First-principles data

compound & symmetry & case & experimental value & method & remark & result \\
\hline
Pb2MgWO6 & Pnnm & - & Pb2MgWO6 (Pnma): volume 12.90 Å³/atom (diffraction) & DFT (r2SCAN) & - & V/N 13 Å³ per atom \\
Ta2CaRb2O7 & I4/mmm & - & - & r2SCAN+rVV10 & - & D_calc 6.48 g/cm³; decomposition energy ΔE_d (compound minus competing phases) -19 meV/atom; crystal binding energy relative to isolated atoms 6.37 eV atom⁻¹ \\
MnBa2Li2O4F3 & P-42_1m & - & - & DFT (r2SCAN) & - & D_calc 4.28 g/cm³; decomposition energy ΔE_d (compound minus competing phases) 34 meV/atom; crystal binding energy relative to isolated atoms 4.97 eV atom⁻¹ \\
Mo3HgSe3 & P6_3/m & - & - & DFT (r2SCAN) & - & magnetic moment 0.0 μB per atom \\
CrAlO3 & R3c & - & - & DFT (PBE) & - & highest magnetic moment on any atom 2.42 μB; net magnetization 0.75 T; min(E_non-FM) − E_FM 11 meV per magnetic atom \\
Al3ErC3 & Pnma & - & - & DFT (r2SCAN) & 4f levels left out & theoretical bandgap energy 0.4 eV \\
SnIr3Np2 & P6_3/mmc & - & - & DFT (r2SCAN) & - & V/N 19 Å³ per atom \\
ReMoKO6 & P4/nmm & nonmagnetic calculation & - & DFT (r2SCAN) & - & D_calc 6.14 g/cm³; crystal binding energy relative to isolated atoms 5.47 eV atom⁻¹; density of states at the Fermi level 0.235 per eV per atom \\
LiCs3BS4 & C2/m & - & - & DFT (PBE) & - & magnetic moment 0.0 μB per atom \\
Pb2OF2 & P-3m1 & - & Pb2OF2 (P42/nmc): density 8.16 g/cm³ (single crystal, measured density) & DFT (r2SCAN) & - & D_calc 8.93 g/cm³; decomposition energy ΔE_d (compound minus competing phases) 178 meV/atom; crystal binding energy relative to isolated atoms 3.89 eV atom⁻¹ \\
VLiCs3S5 & P-1 & - & - & DFT (r2SCAN) & - & theoretical smallest direct gap 1.48 eV \\
MgF2·4H2O & I4/m & - & - & DD-r2SCANH & - & DD-r2SCANH minimum direct gap minus fundamental gap 0.09 eV \\
K2SnGeF6 & Pm & - & - & r2SCAN+rVV10 & - & formation energy from the elements -2.7 eV atom⁻¹ \\
Ti3LiO5 & Cm & - & - & DFT (r2SCAN) & - & theoretical bandgap energy 0.0 eV \\
Cu3La3Sb4 & I-43d & - & - & r2SCAN+rVV10 & - & formation energy from the elements -1.0 eV atom⁻¹ \\
Ga2Co2Se2S3 & C2 & - & - & DFT (r2SCAN) & - & V/N 21 Å³ per atom \\
TaF5 & I4/m & - & TaF5 (C2/m): formation enthalpy -1905 kJ/mol (298 K) & r2SCAN+rVV10 & - & formation energy from the elements -3.4 eV atom⁻¹ \\
Rb2WTcO6 & Fm-3m & - & - & r2SCAN+U & - & formation energy from the elements -2.0 eV atom⁻¹ \\
EuB2O3F2 & Pmn2_1 & - & - & DFT (r2SCAN) & the magnetic order is undecided & magnetic moment 0.9 μB per atom \\
BPS4 & I222 & - & density 2.12 g/cm³ (α, orthorhombic, calculated from measured lattice parameters, X-ray) & r2SCAN+rVV10 & - & D_calc 2.17 g/cm³; crystal binding energy relative to isolated atoms 4.05 eV atom⁻¹ \\
SnCs2Ge3O9 & P6_3/m & - & volume 16.06 Å³/atom (diffraction) & DFT (r2SCAN) & - & V/N 16 Å³ per atom \\
PaLaRa2O6 & Fm-3m & - & - & DFT (r2SCAN) & - & D_calc 8.09 g/cm³; decomposition energy ΔE_d (compound minus competing phases) -47 meV/atom; crystal binding energy relative to isolated atoms 6.51 eV atom⁻¹ \\
PbSe & I4/m & - & PbSe (Fm-3m): cohesive energy 523 kJ/mol (heats of formation); PbSe (clausthalite, Fm-3m): density 8.1 g/cm³ (288 K) & r2SCAN+rVV10 & - & D_calc 7.10 g/cm³; crystal binding energy relative to isolated atoms 3.37 eV atom⁻¹ \\
AuHgCs2F6 & I4/mmm & - & - & DFT (r2SCAN) & - & V/N 20 Å³ per atom \\